* In3AlP2Sb2 in Amm2, +2% uniaxial strain along [100]: PET-OMAD-S (machine-learned potential) V/N 28.5 Å³/atom
* CeNF in No. 166, +1.8% shear strain between [1-100] and [0001]: DFT-PBEsol (remark: doubtful) reciprocal of the direction-averaged inverse hole effective mass 1.458 m₀
* Ag₂SrO₂ in No. 164: DFT-r2SCAN heat of formation -1.19 eV atom⁻¹
* ThBi in No. 166, -2% uniaxial strain along [0001]: DFT (LDA) electronic DOS in a window of about ±0.2 eV centered on the Fermi energy 1.172 states/eV per atom, average band velocity magnitude at EF 4.921 10⁵ m/s
* NiRhPdGa in No. 216, +2% biaxial strain in the (001) plane: DFT-PBEsol V/N 13.1 Å³/atom
* LuCu₃P₂ in No. 164: DFT-HSE06 calculated energy gap 0.00 eV
* SiC₂N₄ in No. 224, +3.6% biaxial strain in the (111) plane, other dimensions held: GW (G0W0@HSE06) (remark: doubtful: the step to a band edge, which was taken from another method's bands, may not hold here) calculated smallest valence-to-conduction band gap at the same k-point 6.856 eV
* Nb₃Cr in No. 194: DFT-PBEsol (remark: without LO-TO splitting) highest optical phonon frequency at Γ 372 cm⁻¹
* Zr8In4GaSn3 in I4/mmm: PET-OMat-S (machine-learned potential) heat of formation -0.38 eV atom⁻¹
* WRu₄NiAl₂ in No. 166: DFT-HSE06 (remark: doubtful: it includes the strain energy of another functional's geometry) heat of formation -0.45 eV atom⁻¹
* Y₃GaSe₄S₂ in No. 1, +1.2% biaxial strain in the (001) plane: DFT-HSE06 calculated smallest valence-to-conduction band gap at the same k-point 2.566 eV
* GeTe₃ in No. 123: MACE-MPA-0 (machine-learned potential) heat of formation -0.03 eV atom⁻¹
* Pb₃Sn₂Se₅ in No. 139, +0.5% biaxial strain in the (001) plane: DFT-r2SCAN strain energy 0.561 meV atom⁻¹, average in-plane normal stress (+ tensile, − compressive) 0.674 GPa
* AuAgBr₆ in No. 149: DFT-PBEsol heat of formation -0.22 eV atom⁻¹
* CsCdCoH6 in P312: PET-OMat-S (machine-learned potential) C11 61.04 GPa, C12 33.41 GPa, C13 13.09 GPa, C33 44.95 GPa, C44 -4.28 GPa
* PtSiCSn in No. 25: DFT-r2SCAN heat of formation 0.13 eV atom⁻¹
* HfMo₆P₄ in No. 187: DFT-r2SCAN electronic DOS in a window of about ±0.4 eV centered on the Fermi energy 0.624 states/eV per atom
* Sc₂C in No. 164, at 4 GPa: DFT (LDA) electronic DOS in a window of about ±0.2 eV centered on the Fermi energy 0.899 states/eV per atom, average band velocity magnitude at EF 2.059 10⁵ m/s
* WSe₂ in No. 187, +3% biaxial strain in the (0001) plane: rev-vdW-DF2 calculated smallest valence-to-conduction band gap at the same k-point 1.210 eV; vs lab value: unstrained WSe2 (P63/mmc): smallest direct gap = 1.62 eV (300 K, piezoreflectance)
* C₆H₄BCl₃N₂Se in No. 12: TASK me* 2.89 m₀
* Hg3Sn3Se4Te2 in C2/m, on the lattice of Pb3Sn3Se4Te2: DFT-r2SCAN average nearest-neighbor distance 2.913 Å, mean distance between the mercury site and the 6 closest atoms 3.115 Å
* CaInNiO4 in P212121: PBE+U magnetic moment per atom 0.00 μB/atom
* Co₄PtNi in No. 25: BEEF-vdW electronic DOS in a window of about ±0.2 eV centered on the Fermi energy 1.113 states/eV per atom, spin polarization ratio near the Fermi energy -71.77 %, largest local spin magnetic moment μ_spin 1.786 μ_B
* AlB₂N₃ in No. 8, at 1.5 GPa: r2SCAN+rVV10 V/N 9.0 Å³/atom